First-principles data

| Crystal | Symmetry | Case | Theory | Result | experiment |
|---|---|---|---|---|---|
| Sc2CF2 | P-3m1 | - | HSE06 | calculated band gap 1.92 eV | - |
| CsRbPbBrI3 | Imm2 | - | r²SCAN+SOC | hole conductivity effective mass (directional harmonic mean) 0.286 mₑ | - |
| MgZn2As2 | P-3m1 | - | HLE17 | hole conductivity effective mass (directional harmonic mean) 0.209 mₑ | - |
| Cl₂OZn₂ | P3̄m1, no. 164 | - | r²SCAN+D3(BJ) | electron effective mass m* 0.32 mₑ | - |
| Co₃Si | Pm3̄m, no. 221 | +1.5% (111) biaxial strain | LDA (VWN) | net spin moment 0.38 Bohr magnetons per atom | - |
| Ba₂Ga₄InMgZn₂ | C222, no. 21 | -0.5% (001) biaxial strain | r2SCAN | frequency of the lowest Γ-point optical mode (negative values denote imaginary frequencies) 55.28 cm-1 | - |
| AsLiSr | P6̄m2, no. 187 | - | SCAN | volume per atom 24.1 A^3/atom | AsLiSr (Pnma): volume 23.13 Å³/atom (295 K, diffraction) |
| GaN₆Y₅ | P2/m, no. 10 | - | MACE-MPA-0 (machine-learned potential) | bulk modulus B 138 GPa | - |